formula & symmetry & system & method & remark & result & expt. \\
\hline
β-Sn & I41/amd & -0.5% uniaxial strain along [001] & LDA & without LO-TO splitting & highest optical phonon frequency at Γ 129 cm^-1 & unstrained Sn (beta-Sn, body-centred tetragonal, I41/amd): highest zone-centre phonon = 125.1 cm⁻¹ (300 K, Raman scattering) \\
Sr$_4$Cd$_4$SiGe$_3$ & I4mm, No. 107 & - & SevenNet-0 (machine-learned potential) & - & bulk modulus B$_0$ 44 GPa & - \\
CsRb$_2$KI$_4$ & Cmmm, No. 65 & - & r²SCAN & - & calculated bandgap 4.45 eV & - \\
B$_2$Al$_4$N$_3$As$_3$ & P3m1, No. 156 & - & r2SCAN+rVV10+SOC & - & E$_f$ -0.37 eV per atom & - \\
Cs$_2$AgPBr$_6$ & Fm-3m, No. 225 & - & r²SCAN & - & calculated lowest direct band-gap energy E$_{dir}$ 1.821 eV & - \\
GaGeSi$_6$ & R3, No. 146 & - & HSE06 & - & calculated bandgap 0.00 eV & - \\
Hf$_2$Pt$_3$Al & R-3m, No. 166 & - & r2SCAN+D3(BJ) & - & E$_f$ -1.01 eV per atom & - \\
Ga$_3$AlAs$_2$Sb$_2$ & Pmm2, No. 25 & - & HSE06 & - & calculated bandgap 0.79 eV & - \\